zincblende AlP (F$\bar{4}$3m, cubic) | PBE0 | computed max. energy gap near E$_F$ 3.125 eV | computed energy of the lowest unoccupied state relative to the highest occupied state 3.125 eV [lab value: band gap 2.5 eV (sphalerite, 298 K)]
sphalerite-type ZnTe(110), 8.5 Å thick film | DFT-PBE | CBM depth below vacuum 2.67 eV [lab value: ZnTe (F-43m): electron affinity 3.53 eV]
Al$_4$P$_2$AsSb(010) (Cm, monoclinic), 6.1 Å thick film | DFT-PBEsol (remark: doubtful: it includes the strain energy of another functional's geometry) | γ$_{surf}$ 0.81 J/m^2
Sc$_2$Sb$_2$Se$_3$Te$_3$ (Pm, monoclinic) | SevenNet-0 (machine-learned potential) | G$_H$ 5.86 GPa | Hill-averaged Young's modulus 15.18 GPa | maximum phonon frequency at Γ (simulation cell) 199.0 cm⁻¹ | Poisson's ratio (Voigt–Reuss–Hill average) 0.296 | aggregate compressional wave velocity V$_P$ 2.031 km/s | shear sound speed (polycrystalline) 1.094 km/s
HfTaS2Se2 (Pm) | optB88-vdW | V/N 22.2 Å3/atom
cadmium tin fluoride CdSnF$_6$ (R$\bar{3}$, rhombohedral) | DFT-PBE | a-axis lattice constant 5.578 Å | c lattice constant 14.85 Å [lab value: a = 5.37, c = 14.47 Å (diffraction)]
NaGaTe2 (#140) | DFT-PBEsol | second-order elastic constant C$_{44}$ 11.40 GPa | Poisson's ratio (Voigt–Reuss–Hill average) 0.320
Li-Mg-Cd compound Li$_4$Mg$_3$Cd (R$\bar{3}$m, rhombohedral), In at the Mg position (8-fold site), substituted fraction x = 1/12 | DFT-r2SCAN | DOS within ~0.4 eV of E$_F$ 0.341 states/eV per atom
hafnium selenide HfSe$_2$, neutral Hf vacancy in a sheet, 36-atom cell, Hf-rich growth conditions | DFT (LDA) (remark: doubtful: it includes the strain energy of another functional's geometry) | formation energy 7.19 eV
titanium tungsten silicide Ti$_2$WSi$_6$ (C222, orthorhombic), Zr at the Ti position, substituted fraction x = 1/8 | DFT-PBE | DOS within ~0.4 eV of E$_F$ 0.294 states/eV per atom
Nb$_2$AsP (Imm2, orthorhombic), neutral As antisite on the Nb site (next to 2 As and 4 P), supercell of 36 atoms | DFT (LDA) | DOS within ~0.4 eV of E$_F$ 0.399 states/eV per atom
hafnium titanium silicide HfTiSi$_4$ (P2/c, monoclinic) | DFT-PBEsol | V/N 14.8 Å3/atom